The (1 1 0) surface of B2 lanthanum monotelluride was studied in DFT (PBE), where its work function equals 2.71 eV.
Within r2SCAN meta-GGA, melilite-type Ca$_{2}$BeSi$_{2}$O$_{7}$ is found to have a volume of 11.4 Å³/atom. In experiments on it, the volume is 11.50 Å³/atom (diffraction).
the +0.5%-strained HO–Si(O)(O)–O–Si–Br dimer structure was studied in DFT (PBE), where its strain and crowding energy equals 0.34 eV per dimer.
Cu$_{2}$O grown at 750 °C (anion share 0.8) with Li at a doping level of 10^16.6 cm⁻³ was studied in our DFT code (r²SCAN), where its acceptor level equals 0.145 eV and its log10 of the compensating charge per cm³ equals 15.15.
Within the study of doping limits (r²SCAN, against HSE06's band edges), Cu3I2Br [Imm2] is found to have a p-type doping limit above the valence-band top of -0.49 eV, a n-type doping limit below the conduction-band bottom of 2.06 eV and a lower doping limit of -0.49 eV.
Within HSE06 hybrid DFT, Ba$_{2}$Mg$_{4}$Bi$_{3}$Sb [P3m1, No. 156] is found to have a net moment of 0.00 μB/atom.
Within Quantum ESPRESSO (PBE, equivalent core), F–Si–O–Si–CH3 dimers at +1% strain is found to have a O 1s shift of -0.65 eV, a Si 2p shift of the left atom of 2.03 eV and a Si 2p shift of the right atom of 1.22 eV.
hBN with C on B(0,-1) B(0,0) B(1,0) N(-1,-2) N(0,-1) N(0,-2) was studied in ΔSCF with r²SCAN, where its triplet above the ground state equals 1.27 eV.
Within r²SCAN+rVV10, BaAuAs [Cmcm, No. 63] is found to have a density of 7.88 g/cm³, a cohesive energy of 4.03 eV/atom and a states at Fermi level of 0.004 per eV per atom.
KPt2Ge2 [I4/mmm] was studied in DFT (PBE), where its volume equals 23.3 Å³/atom.
Within r2SCAN meta-GGA, YMgGeI [P3m1] is found to have a net moment of 0.00 μB/atom.
Within DFT (PBE), the (1 0 0) surface of Na$_{2}$Au [I4/mcm, No. 140] is found to have a surface energy of 0.38 J/m2.